Computed values

Formula & Space group & System & measured & Functional & Calculated VBM–CBM gap [eV] \\
\hline
tetragonal yttrium nickel borocarbide (YNi$_{2}$B$_{2}$C) & I4/mmm & +2.4% isotropic strain within the (100) plane & unstrained YNi2B2C (I4/mmm): band gap = 0 eV (a metal, no gap) & HSE & 0.00 \\
CdGa2Se4 & P-42m & - & CdGa2Se4 (defect chalcopyrite, I-4): band gap = 2.43 eV (298 K) & HISS & 2.40 \\
Y4Se3STe2 & C2 & - & - & vdW-DF3-opt1 & 1.38 \\
orthorhombic ordered Mg$_{0.5}$Zn$_{0.5}$O & Pmc2$_{1}$ & - & Mg0.5Zn0.5O (alloy): band gap = 4.5 eV (film, metastable solid solution) & HSE & 3.82 \\
NbRuCu4 & F-43m & - & - & rSCAN & 0.00 \\
tetragonal AgV & P4/nmm & 16 GPa & - & HSE & 0.00 \\
tetragonal BiRh$_{2}$Ti$_{2}$As & P-4m2 & - & - & r2SCAN+D3(BJ) & 0.91 \\
rhombohedral GaYCO & R-3m & - & - & HSE & 1.57 \\
cubic silicon(IV) fluoride (SiF$_{4}$) & I-43m & 4 GPa & - & r2SCAN+D3(BJ) & 8.97 \\
tetragonal ordered Mg$_{0.5}$Cd$_{0.5}$PtIn & P-4m2 & - & - & HISS & 0.00 \\
Si5C3Sn2 & Imm2 & - & - & HSE & 0.00 \\
tetragonal Ga$_{2}$MgSiN$_{4}$ & I-42m & - & - & DD-r2SCANH & 4.94 \\
MgZr3N & Pmmm & at 8 GPa & - & HSE & 0.00 \\
tetragonal In$_{4}$NiIr & P4/mmm & cell parameters taken from IrNiSn$_{4}$ & - & HISS & 0.00 \\
AlB2-type manganese diboride & - & -0.75% strain applied along the [1-100] axis & unstrained MnB2 (P6/mmm): band gap = 0 eV (a metal, no gap) & HSE & 0.00 \\
NaBiHf2O6 & Imm2 & +1% uniaxial strain along [001] & - & GGA-PBEsol & 3.00 \\
rhombohedral mercuric silicofluoride (HgSiF$_{6}$) & R-3 & - & - & HSE & 5.25 \\
hexagonal GaPd$_{2}$La & P6$_{3}$/mmc & - & - & HSEsol & 0.00 \\
orthorhombic tantalum(IV) carbide (TaC) & Cmcm & - & - & HSE & 0.00 \\
trigonal VHf$_{3}$P$_{4}$ & P3m1 & cell parameters taken from Hf$_{3}$TiP$_{4}$ & - & r2SCAN+rVV10 & 0.00 \\
rhombohedral CoZrSi$_{2}$ & R-3m & - & - & HSE & 0.00 \\
Sn7GeAs8Se8 & P2 & - & - & HSE06+D3(BJ) & 1.96 \\
orthorhombic Ga$_{3}$K$_{4}$BC$_{4}$ & Imm2 & - & - & HSE & 0.54 \\
rhombohedral Ga$_{4}$ZnP$_{4}$S & R3m & +1.5% (11-20) biaxial strain, out-of-plane dimension fixed & - & HSE & 2.24 \\